formula & symmetry & system & theory & remark & result & lab value \\
\hline
rhombohedral barium titanate & - & chromium at the titanium position, 25% Cr & r2SCAN+rVV10 & - & computed max. energy gap near E$_{F}$ 0.891 eV; computed occupied-unoccupied gap 0.667 eV & undoped BaTiO3 (P4mm): band gap 3.23 eV \\
hexagonal YH$_{3}$O$_{3}$ & - & strontium at the yttrium position, 1 in 4 & B3LYP & doubtful: the moment doesn't fit the electron count, so bands are partly filled on this k-mesh & computed max. energy gap near E$_{F}$ 5.126 eV; computed occupied-unoccupied gap 0.000 eV; cell spin magnetic moment 0.750 Bohr magnetons; largest single-site spin moment (m$_{max}$) 0.046 Bohr magnetons & - \\
chalcopyrite silver indium sulfide & - & hafnium at the silver position, 1 in 8 & hybrid DFT (HSE06) & - & computed max. energy gap near E$_{F}$ 0.984 eV; computed occupied-unoccupied gap 0.000 eV & undoped AgInS2 (chalcopyrite, I-42d): band gap 1.9 eV (298 K, low-temperature form) \\
tetragonal zircon BiVO4 & I41/amd & Co substituting for Bi, 25% Co & DD-r2SCANH & - & computed max. energy gap near E$_{F}$ 2.886 eV; computed occupied-unoccupied gap 2.886 eV; cell spin magnetic moment 4 Bohr magnetons; largest single-site spin moment (m$_{max}$) 3.059 Bohr magnetons & - \\
chalcopyrite magnesium silicon arsenide & - & lead at the magnesium position, 1 in 10 & HISS & - & computed max. energy gap near E$_{F}$ 0.897 eV; computed occupied-unoccupied gap 0.744 eV & undoped MgSiAs2 (I-42d): optical gap 1.83 eV (at an unstated temperature) \\
SnGeSi10 & Pmm2 & In substituting for Sn, 1 in 4 & hybrid DFT (HSE06) & - & computed max. energy gap near E$_{F}$ 0.411 eV; computed occupied-unoccupied gap 0.000 eV & - \\
AgAlO2 & P63/mmc & B substituting for Al, 1 in 8 & DFT (PBEsol) & - & computed max. energy gap near E$_{F}$ 1.297 eV; computed occupied-unoccupied gap 1.297 eV & undoped AgAlO2 (β, cristobalite type): band gap 2.95 eV \\
GaAl4As2Sb3 & R3m & Zn substituting for Ga, 25% Zn & hybrid DFT (HSE06) & doubtful & computed max. energy gap near E$_{F}$ 0.695 eV; cell spin magnetic moment 0.000 Bohr magnetons; largest single-site spin moment (m$_{max}$) 0.000 Bohr magnetons & - \\
cadmium tin phosphide chalcopyrite & - & - & HISS & - & computed max. energy gap near E$_{F}$ 1.663 eV; computed occupied-unoccupied gap 1.663 eV & band gap 1.17 eV \\
cubic calcium fluoride & - & - & DFT-LDA & - & computed max. energy gap near E$_{F}$ 7.357 eV; computed occupied-unoccupied gap 7.357 eV & band gap 12.0 eV (approximate value) \\
NaIn$_{2}$BiI$_{6}$ & R3 & - & HISS & - & computed max. energy gap near E$_{F}$ 2.787 eV; computed occupied-unoccupied gap 2.787 eV; isotropic shear modulus μ (Hill approximation) 3.09 GPa; Hill-averaged Young's modulus 8.55 GPa; elastic tensor component C$_{11}$ 18.20 GPa; elastic tensor component C$_{12}$ 13.75 GPa & - \\
Cs2AgAuCl2Br4 & I4/mmm & S substituting for Cl, 1 in 8 & hybrid DFT (HSE06) & doubtful: the run may have ended in a false, metastable or unconverged electronic or spin state & computed max. energy gap near E$_{F}$ 0.417 eV; computed occupied-unoccupied gap 0.000 eV; largest single-site spin moment (m$_{max}$) 0.772 Bohr magnetons & - \\
alpha-lead(II) oxide & - & - & hybrid DFT (HSE06) & - & computed max. energy gap near E$_{F}$ 1.905 eV; computed occupied-unoccupied gap 1.905 eV & band gap 1.96 eV (α, direct) \\
LaCuO$_{3}$ & Ama2 & - & hybrid DFT (HSE06) & - & computed max. energy gap near E$_{F}$ 2.448 eV; computed occupied-unoccupied gap 2.448 eV & - \\
LiScPtGe & F-43m & gallium at the germanium position, 1 in 8 & hybrid DFT (HSE06) & - & computed max. energy gap near E$_{F}$ 1.346 eV; computed occupied-unoccupied gap 0.000 eV & - \\
Li3SbS3 & R-3 & - & r2SCAN+D3(BJ) & - & computed max. energy gap near E$_{F}$ 2.308 eV; computed occupied-unoccupied gap 2.308 eV & - \\